{"formula": "As1 Cd1 H1 K2", "sg": "#11", "xc": "HSE06", "theoretical widest DOS gap near the Fermi level EF [eV]": 1.774, "theoretical HOMO-LUMO energy gap ΔEHL [eV]": 1.774}
{"formula": "C1 V2", "sg": "#164", "xc": "PBEsol+DMFT", "largest long-lived d-shell local moment in the paramagnetic state [μB]": 0.075, "instantaneous d-shell moment (maximum over sites) [μB]": 1.771}
{"formula": "TiMn2O6", "sg": "P-31m", "case": "neutral Mn vacancy, 27-atom cell", "xc": "PBEsol", "remark": "not the ground state", "theoretical HOMO-LUMO energy gap ΔEHL [eV]": 0.000}
{"formula": "chalcostibite CuSbS2", "sg": "Pnma", "case": "Li substituting for Sb, 1 in 8", "xc": "HSE06", "theoretical widest DOS gap near the Fermi level EF [eV]": 1.432, "theoretical HOMO-LUMO energy gap ΔEHL [eV]": 0.000, "measured": "undoped CuSbS2 (Pnma): band gap = 1.4 eV (powder, diffuse reflectance)"}
{"formula": "In2SeS", "sg": "Pmn21", "case": "sheet, 1 layer", "xc": "r2SCAN+D3(BJ)-ATM+SOC", "cleavage energy [J m⁻²]": 0.21}
{"formula": "Al3 Cu3 Nb1 Ta1", "sg": "#99", "case": "Va_Cu^0 center (next to 4 Al, 4 Cu and 4 Nb), calculated in a cell of 32 atoms", "xc": "PBEsol", "density of states within about 0.4 eV of the Fermi energy [states/eV per atom]": 0.551}
{"formula": "Ag1 Al1 Zr2", "sg": "#123", "case": "Al_i^0 center, vs. pure elements, 32 atoms/cell", "xc": "r2SCAN", "E_f [eV]": 1.66}
{"formula": "Al4 As6 Ga1 In1", "sg": "#8", "case": "Va_As^0 center (site 2 of 6), calculated in a cell of 36 atoms", "xc": "LDA", "remark": "doubtful", "M_tot per cell [μB]": 0.173, "maximum local spin moment [μB]": 0.016}